Relaxed structures from a DFT study of Se on S's site in PbS (Fm-3m)

They can include metastable forms and reference structures, such as a clean host or a free molecule. Learned potentials proposed many of the starting structures, and made any amorphous part.

A periodic cell (Pb27S26Se), relaxed in r2SCAN+rVV10:
54
Lattice="8.9129 0 -8.9129 0 8.9129 -8.9129 8.9129 8.9129 0" pbc="T T T"
Pb 8.92 8.917 -17.818
Pb 8.916 5.947 -14.854
S 8.905 8.916 -14.859
Se 11.881 11.882 -14.863
S 14.868 14.845 -14.857
Pb 5.952 8.911 -14.848
Pb 8.913 2.977 -11.878
Pb 5.95 5.941 -11.882
S 8.909 5.944 -11.887
Pb 11.889 5.949 -11.876
Pb 2.982 8.914 -11.88
S 5.94 8.905 -11.888
Pb 8.918 8.917 -11.878
S 11.878 8.914 -11.882
Pb 5.95 11.885 -11.88
S 8.905 11.884 -11.882
S 14.855 11.881 -11.889
Pb 8.92 14.859 -11.879
S 11.883 14.86 -11.883
Pb 11.885 11.885 -11.827
Pb 5.949 2.971 -8.915
S 8.911 2.973 -8.919
Pb 2.974 5.949 -8.912
S 5.943 5.939 -8.92
Pb 8.925 5.949 -8.907
S 11.883 5.948 -8.924
S 2.968 8.919 -8.925
Pb 5.949 8.914 -8.905
S 8.911 8.916 -8.92
Pb 11.893 8.913 -8.909
S 14.855 8.909 -8.923
S 5.945 11.88 -8.924
Pb 8.919 11.889 -8.913
S 11.883 11.89 -8.899
Pb 5.95 14.857 -8.912
S 8.91 14.858 -8.917
S 5.921 2.961 -5.951
Pb 2.976 2.969 -5.937
Pb 8.856 2.97 -5.937
S 2.976 5.919 -5.943
S 8.911 5.947 -5.944
Pb 5.947 5.95 -5.939
Pb 11.885 5.993 -5.945
Pb 2.979 8.861 -5.939
S 5.944 8.901 -5.949
Pb 8.919 8.915 -5.936
S 11.881 8.934 -5.947
Pb 5.999 11.888 -5.94
S 8.933 11.89 -5.948
S 2.967 2.976 -2.989
S 5.939 5.939 -2.976
Pb 5.946 8.914 -2.969
S 8.907 8.914 -2.973
Pb 2.977 2.973 -0.05

A periodic cell (Pb27S26Se, charge +2), relaxed in r2SCAN+rVV10 with forces of up to 0.10 eV/Å left:
54
Lattice="8.9129 0 -8.9129 0 8.9129 -8.9129 8.9129 8.9129 0" pbc="T T T"
Pb 8.917 6.022 -14.868
S 8.923 8.922 -14.858
Pb 11.881 8.97 -14.852
Se 12.438 12.492 -14.871
Pb 5.993 8.886 -14.848
Pb 8.928 11.844 -14.829
S 14.107 14.08 -14.834
S 8.939 5.954 -11.862
S 5.967 8.899 -11.888
Pb 8.922 8.902 -11.863
S 11.91 8.967 -11.903
S 14.889 11.836 -11.884
S 8.941 11.889 -11.911
Pb 14.811 14.803 -11.876
S 11.889 14.919 -11.886
Pb 8.966 2.991 -11.825
Pb 11.861 6.013 -11.832
Pb 2.992 8.965 -11.836
Pb 6.015 11.84 -11.812
Pb 11.947 11.945 -11.787
Pb 8.883 14.857 -11.832
S 5.919 5.89 -8.97
Pb 8.87 5.93 -8.971
Pb 5.934 8.866 -8.968
Pb 11.887 8.979 -8.962
Pb 14.892 11.821 -8.956
Pb 8.954 11.89 -8.958
Pb 11.821 14.907 -8.981
S 8.89 2.958 -8.934
S 11.863 5.985 -8.921
S 2.948 8.931 -8.911
S 8.889 8.903 -8.901
S 14.832 8.874 -8.905
S 5.938 11.825 -8.918
S 11.875 11.917 -8.923
S 8.902 14.853 -8.902
S 6.207 2.703 -5.951
Pb 5.919 5.87 -5.978
Pb 11.513 6.38 -5.963
S 9.157 11.911 -5.969
Pb 3.036 3.077 -5.916
S 8.685 5.91 -5.92
S 2.735 6.227 -5.938
S 5.902 8.63 -5.946
Pb 8.925 8.922 -5.942
S 11.923 9.217 -5.948
Pb 6.349 11.49 -5.92
S 3.007 3.026 -2.968
S 8.941 8.929 -2.987
S 5.948 5.9 -2.903
Pb 5.95 8.848 -2.915
Pb 2.999 3.011 -0.084
Pb 5.867 5.867 -0.024
Pb 8.908 8.919 -0.019

A periodic cell (Pb64S63Se), relaxed in r2SCAN+rVV10:
128
Lattice="-11.8838 0 11.8838 0 11.8838 11.8838 -11.8838 11.8838 0" pbc="T T T"
S -3.003 2.968 2.968
Pb -0.056 2.969 2.969
S -5.942 5.938 2.967
Pb -2.977 5.943 2.968
S -8.915 8.882 2.968
Pb -5.94 8.906 2.968
Pb -8.915 11.829 2.968
S -11.892 11.88 2.968
S -5.945 2.968 5.938
Pb -2.978 2.969 5.943
S -8.916 5.941 5.939
Pb -5.944 5.939 5.938
S -2.974 5.94 5.939
Pb -0.001 5.939 5.937
S -11.887 8.911 5.939
Pb -8.916 8.907 5.943
S -5.945 8.909 5.938
Pb -2.974 8.911 5.939
S -14.86 11.881 5.938
Pb -11.886 11.885 5.937
S -8.917 11.879 5.941
Pb -5.946 11.882 5.937
S -11.891 14.854 5.941
Pb -8.916 14.854 5.994
S -8.916 2.97 8.88
Pb -5.942 2.969 8.906
S -11.887 5.941 8.91
Pb -8.915 5.944 8.906
S -5.944 5.939 8.909
Pb -2.974 5.941 8.91
S -14.858 8.911 8.909
Pb -11.888 8.912 8.91
S -8.916 8.911 8.91
Pb -5.944 8.91 8.909
S -2.974 8.911 8.909
Pb -0.004 8.912 8.91
S -17.829 11.881 8.908
Pb -14.858 11.881 8.909
S -11.888 11.883 8.909
Pb -8.916 11.879 8.915
S -5.945 11.881 8.909
Pb -2.974 11.881 8.909
S -14.859 14.853 8.91
Pb -11.891 14.854 8.914
S -8.916 14.854 8.94
Pb -5.941 14.852 8.915
S -11.887 17.826 8.91
Pb -8.915 17.829 8.914
Pb -8.915 2.969 11.827
Pb -11.884 0.002 11.883
S -11.89 2.97 11.877
S -14.857 5.94 11.88
Pb -11.883 5.938 11.883
S -8.915 5.945 11.877
Pb -5.946 5.937 11.882
S -17.828 8.91 11.879
Pb -14.857 8.911 11.88
S -11.887 8.912 11.88
Pb -8.915 8.915 11.877
S -5.944 8.91 11.88
Pb -2.973 8.911 11.88
S -20.8 11.88 11.876
Pb -17.831 11.884 11.883
S -14.858 11.881 11.88
Pb -11.887 11.882 11.88
S -8.916 11.883 11.879
Pb -5.945 11.881 11.88
S -2.974 11.882 11.88
S -17.826 14.852 11.876
Pb -14.854 14.853 11.877
S -11.887 14.854 11.88
Pb -8.914 14.854 11.888
S -5.944 14.852 11.879
Pb -2.977 14.853 11.877
S -14.857 17.824 11.88
Pb -11.886 17.826 11.881
S -8.915 17.826 11.88
Pb -5.944 17.823 11.88
S -11.887 20.796 11.88
Pb -8.915 20.792 11.877
S -11.889 5.945 14.852
Pb -8.916 5.994 14.853
S -14.857 8.91 14.851
Pb -11.89 8.915 14.852
S -8.915 8.941 14.851
Pb -5.94 8.915 14.851
S -17.826 11.876 14.851
Pb -14.854 11.878 14.851
S -11.888 11.883 14.851
Pb -8.915 11.889 14.852
S -5.945 11.879 14.851
Pb -2.978 11.878 14.852
Se -20.799 14.853 14.851
Pb -17.774 14.853 14.852
S -14.828 14.852 14.852
Pb -11.879 14.854 14.853
S -8.916 14.853 14.852
Pb -5.951 14.852 14.851
S -17.823 17.824 14.851
Pb -14.851 17.827 14.852
S -11.885 17.826 14.852
Pb -8.914 17.818 14.852
S -14.857 20.794 14.851
Pb -11.89 20.792 14.852
S -11.888 8.912 17.823
Pb -8.916 8.916 17.826
S -14.858 11.881 17.822
Pb -11.888 11.883 17.823
S -8.917 11.883 17.823
Pb -5.946 11.88 17.822
S -17.826 14.852 17.824
Pb -14.852 14.853 17.827
S -11.887 14.854 17.824
Pb -8.916 14.854 17.816
S -20.8 17.828 17.826
Pb -17.83 17.822 17.821
S -14.857 17.824 17.823
Pb -11.886 17.825 17.823
S -17.829 20.794 17.822
Pb -14.858 20.794 17.823
S -11.888 11.883 20.793
Pb -8.916 11.88 20.79
S -14.857 14.853 20.794
Pb -11.889 14.854 20.791
S -17.828 17.823 20.794
Pb -14.857 17.824 20.794
S -20.8 20.797 20.793
Pb -17.828 20.794 20.793

A periodic cell (Pb27S26Se), relaxed in HSE06:
54
Lattice="8.9129 0 -8.9129 0 8.9129 -8.9129 8.9129 8.9129 0" pbc="T T T"
Pb 8.92 8.917 -17.818
Pb 8.916 5.947 -14.854
S 8.905 8.916 -14.859
Se 11.881 11.882 -14.863
S 14.868 14.845 -14.857
Pb 5.952 8.911 -14.848
Pb 8.913 2.977 -11.878
Pb 5.95 5.941 -11.882
S 8.909 5.944 -11.887
Pb 11.889 5.949 -11.876
Pb 2.982 8.914 -11.88
S 5.94 8.905 -11.888
Pb 8.918 8.917 -11.878
S 11.878 8.914 -11.882
Pb 5.95 11.885 -11.88
S 8.905 11.884 -11.882
S 14.855 11.881 -11.889
Pb 8.92 14.859 -11.879
S 11.883 14.86 -11.883
Pb 11.885 11.885 -11.827
Pb 5.949 2.971 -8.915
S 8.911 2.973 -8.919
Pb 2.974 5.949 -8.912
S 5.943 5.939 -8.92
Pb 8.925 5.949 -8.907
S 11.883 5.948 -8.924
S 2.968 8.919 -8.925
Pb 5.949 8.914 -8.905
S 8.911 8.916 -8.92
Pb 11.893 8.913 -8.909
S 14.855 8.909 -8.923
S 5.945 11.88 -8.924
Pb 8.919 11.889 -8.913
S 11.883 11.89 -8.899
Pb 5.95 14.857 -8.912
S 8.91 14.858 -8.917
S 5.921 2.961 -5.951
Pb 2.976 2.969 -5.937
Pb 8.856 2.97 -5.937
S 2.976 5.919 -5.943
S 8.911 5.947 -5.944
Pb 5.947 5.95 -5.939
Pb 11.885 5.993 -5.945
Pb 2.979 8.861 -5.939
S 5.944 8.901 -5.949
Pb 8.919 8.915 -5.936
S 11.881 8.934 -5.947
Pb 5.999 11.888 -5.94
S 8.933 11.89 -5.948
S 2.967 2.976 -2.989
S 5.939 5.939 -2.976
Pb 5.946 8.914 -2.969
S 8.907 8.914 -2.973
Pb 2.977 2.973 -0.05

A periodic cell (Pb27S26Se, charge +2), relaxed in HSE06 with forces of up to 0.11 eV/Å left:
54
Lattice="8.9129 0 -8.9129 0 8.9129 -8.9129 8.9129 8.9129 0" pbc="T T T"
Pb 8.958 6.029 -14.874
S 8.918 8.917 -14.858
Pb 11.875 8.936 -14.851
Se 12.451 12.515 -14.868
Pb 6 8.918 -14.849
Pb 8.885 11.835 -14.822
S 14.1 14.061 -14.838
S 8.938 5.955 -11.858
S 5.966 8.896 -11.885
Pb 8.921 8.904 -11.851
S 11.912 8.966 -11.89
S 14.889 11.839 -11.887
S 8.94 11.894 -11.896
S 11.887 14.918 -11.886
Pb 8.969 2.984 -11.821
Pb 11.849 6.019 -11.827
Pb 2.985 8.967 -11.835
Pb 6.021 11.831 -11.807
Pb 11.95 11.943 -11.777
Pb 14.793 14.793 -11.843
Pb 8.877 14.862 -11.828
S 5.924 5.892 -8.968
Pb 8.866 5.939 -8.979
Pb 5.945 8.866 -8.972
Pb 11.892 8.98 -8.961
Pb 14.909 11.813 -8.966
Pb 8.961 11.886 -8.959
Pb 11.815 14.92 -8.986
S 8.896 2.962 -8.943
S 11.867 5.986 -8.919
S 2.952 8.936 -8.921
S 8.892 8.904 -8.896
S 14.832 8.878 -8.912
S 5.941 11.831 -8.914
S 11.874 11.919 -8.927
S 8.906 14.849 -8.91
S 6.189 2.704 -5.954
Pb 5.955 5.912 -5.981
Pb 11.529 6.361 -5.967
S 9.129 11.902 -5.974
Pb 2.991 3.029 -5.913
S 8.706 5.916 -5.917
S 2.743 6.217 -5.934
S 5.908 8.646 -5.944
Pb 8.929 8.925 -5.941
S 11.913 9.194 -5.95
Pb 6.325 11.5 -5.915
S 3.006 3.029 -2.968
S 8.937 8.927 -2.994
S 5.952 5.903 -2.904
Pb 5.95 8.849 -2.907
Pb 3.014 3.017 -0.101
Pb 5.86 5.867 -0.053
Pb 8.914 8.923 -0.028

A periodic cell (Pb27S26Se), relaxed in DD-RSH-CAM:
54
Lattice="8.9129 0 -8.9129 0 8.9129 -8.9129 8.9129 8.9129 0" pbc="T T T"
Pb 8.92 8.917 -17.818
Pb 8.916 5.947 -14.854
S 8.905 8.916 -14.859
Se 11.881 11.882 -14.863
S 14.868 14.845 -14.857
Pb 5.952 8.911 -14.848
Pb 8.913 2.977 -11.878
Pb 5.95 5.941 -11.882
S 8.909 5.944 -11.887
Pb 11.889 5.949 -11.876
Pb 2.982 8.914 -11.88
S 5.94 8.905 -11.888
Pb 8.918 8.917 -11.878
S 11.878 8.914 -11.882
Pb 5.95 11.885 -11.88
S 8.905 11.884 -11.882
S 14.855 11.881 -11.889
Pb 8.92 14.859 -11.879
S 11.883 14.86 -11.883
Pb 11.885 11.885 -11.827
Pb 5.949 2.971 -8.915
S 8.911 2.973 -8.919
Pb 2.974 5.949 -8.912
S 5.943 5.939 -8.92
Pb 8.925 5.949 -8.907
S 11.883 5.948 -8.924
S 2.968 8.919 -8.925
Pb 5.949 8.914 -8.905
S 8.911 8.916 -8.92
Pb 11.893 8.913 -8.909
S 14.855 8.909 -8.923
S 5.945 11.88 -8.924
Pb 8.919 11.889 -8.913
S 11.883 11.89 -8.899
Pb 5.95 14.857 -8.912
S 8.91 14.858 -8.917
S 5.921 2.961 -5.951
Pb 2.976 2.969 -5.937
Pb 8.856 2.97 -5.937
S 2.976 5.919 -5.943
S 8.911 5.947 -5.944
Pb 5.947 5.95 -5.939
Pb 11.885 5.993 -5.945
Pb 2.979 8.861 -5.939
S 5.944 8.901 -5.949
Pb 8.919 8.915 -5.936
S 11.881 8.934 -5.947
Pb 5.999 11.888 -5.94
S 8.933 11.89 -5.948
S 2.967 2.976 -2.989
S 5.939 5.939 -2.976
Pb 5.946 8.914 -2.969
S 8.907 8.914 -2.973
Pb 2.977 2.973 -0.05

A periodic cell (Pb27S26Se, charge +2), relaxed in DD-RSH-CAM:
54
Lattice="8.9129 0 -8.9129 0 8.9129 -8.9129 8.9129 8.9129 0" pbc="T T T"
Pb 8.942 6.03 -14.873
S 8.917 8.916 -14.858
Pb 11.871 8.955 -14.851
Se 12.447 12.512 -14.876
Pb 6 8.899 -14.849
Pb 8.906 11.831 -14.824
S 14.102 14.064 -14.829
S 8.943 5.955 -11.859
S 5.967 8.899 -11.89
S 11.915 8.966 -11.894
S 14.889 11.84 -11.891
S 8.941 11.895 -11.901
Pb 14.801 14.798 -11.856
S 11.893 14.917 -11.891
Pb 8.971 2.984 -11.823
Pb 11.856 6.018 -11.832
Pb 8.924 8.905 -11.85
Pb 2.987 8.969 -11.837
Pb 6.019 11.834 -11.81
Pb 11.953 11.943 -11.782
Pb 8.88 14.862 -11.827
S 5.923 5.891 -8.97
Pb 8.864 5.939 -8.976
Pb 5.942 8.864 -8.97
Pb 11.89 8.98 -8.96
Pb 14.902 11.815 -8.962
Pb 8.957 11.886 -8.96
Pb 11.817 14.916 -8.98
S 8.889 2.962 -8.941
S 11.868 5.983 -8.917
S 2.951 8.932 -8.917
S 8.891 8.904 -8.892
S 14.829 8.878 -8.907
S 5.935 11.831 -8.908
S 11.868 11.916 -8.922
S 8.905 14.848 -8.906
S 6.2 2.699 -5.956
Pb 5.938 5.896 -5.984
Pb 11.526 6.364 -5.969
S 9.137 11.907 -5.977
Pb 3.008 3.047 -5.911
S 8.698 5.91 -5.913
S 2.729 6.22 -5.932
S 5.901 8.643 -5.944
Pb 8.93 8.926 -5.941
S 11.921 9.202 -5.95
Pb 6.329 11.499 -5.913
S 3.007 3.029 -2.97
S 8.937 8.926 -2.998
S 5.956 5.904 -2.905
Pb 5.951 8.849 -2.908
Pb 3.007 3.012 -0.094
Pb 5.861 5.868 -0.042
Pb 8.912 8.923 -0.03
